wurtzite InN in P63mc was studied in PBE, where its cell volume per atom equals 16.1 Å³ per atom. In the lab, it shows a volume of 15.39 Å³/atom (diffraction).
KPb2PCl2 in P-6m2, No. 187 (at 4 GPa) was studied in PBEsol, where its cell volume per atom equals 25.6 Å³ per atom.